First-principles data

[r2SCANh] Ga4Co4CaSr (No. 22), 1 + 1 superlattice (remark: doubtful): computed band gap = 0.48 eV
[HSE06] NaKPo (No. 129): computed band gap = 1.91 eV
[r2SCAN] fluorite-type nickel disilicide: computed band gap = 0.00 eV
[HSE06] LiBSe2 (No. 122): computed band gap = 2.85 eV
[HSE06] AgLuTe2 (No. 164): computed band gap = 1.34 eV
[SCAN] AlAu (No. 11): computed band gap = 0.00 eV [measured: band gap 0 eV (monoclinic B31, metallic, no gap)]
[TASK] YSrO2Br (No. 107): computed band gap = 4.98 eV
[PBEsol] perovskite-type rubidium niobate (No. 38): computed band gap = 2.14 eV
[HSE06] TaNbB4 (P6/mmm), 1 + 1 superlattice: computed band gap = 0.00 eV
[HSE06] GaAlAg2S4 (No. 82), 1 + 1 superlattice: computed band gap = 2.73 eV
[PBEsol+DMFT] Fe4Mn2SiGe (No. 123), 2 + 2 superlattice: computed band gap = 0.00 eV
[r2SCAN] LiRuSc2 (No. 225): computed band gap = 0.00 eV
[vdW-DF-cx] PbFeNbLi (No. 216): computed band gap = 0.71 eV
[MVS] MoCo4Pt (F-43m) (remark: doubtful): computed band gap = 0.00 eV
[LDA] SrFeCoP2 (I-4m2): computed band gap = 0.00 eV
[revTPSS] MgCaRbCsSb2 (No. 25), 1 + 1 superlattice: computed band gap = 1.35 eV
[PBEsol] NbTaBa2O6 (No. 123), 1 + 1 superlattice: computed band gap = 0.00 eV
[PBEsol] uranium oxytelluride (No. 129) (remark: doubtful): computed band gap = 0.00 eV [measured: band gap 0 eV (a metal, no gap)]
[PBEsol+DMFT] Ir2Ti2Lu (No. 139): computed band gap = 0.00 eV
[LDA] GaAlTi4O2 (No. 164), 2 + 2 superlattice: computed band gap = 0.00 eV
[HSE06] Os4YLa (No. 216), 1 + 1 superlattice: computed band gap = 0.00 eV
[mTASK] Ba4CuAuAs2 (P4/nmm), 2 + 2 superlattice: computed band gap = 1.25 eV
[mBJ] AuLaO2 (No. 13): computed band gap = 1.96 eV
[HSEsol] SnHf3 (No. 223): computed band gap = 0.00 eV
[PBE0] AuAgK2Rb2P2 (No. 6), 2 + 2 superlattice: computed band gap = 2.35 eV
[rev-vdW-DF2] GeGaBiSe (No. 156) (remark: doubtful: the gap is so narrow that the bands may be crossed or inverted): computed band gap = 0.09 eV
[AM05] Mo2SiP (No. 14), 2 + 2 superlattice: computed band gap = 0.00 eV
[HSE06+D3] 4H-SnSe2 (P63mc): computed band gap = 1.26 eV [measured: SnSe2 (P-3m1): band gap 1.21 eV (300 K, piezoreflectance)]
[HSE06] bcc chromium metal: computed band gap = 0.00 eV [measured: band gap 0 eV (a metal, no gap)]
[HSE06] NbTiC (No. 164), 4 + 4 superlattice: computed band gap = 0.00 eV
[DD-r2SCANH] KNN (No. 51), 2 + 2 superlattice (remark: doubtful: differences from other cells or methods may come from unequal k-meshes, smearings or other settings): computed band gap = 3.19 eV
[HSE06] BiSrHg4As (No. 166), 2 + 2 superlattice: computed band gap = 0.00 eV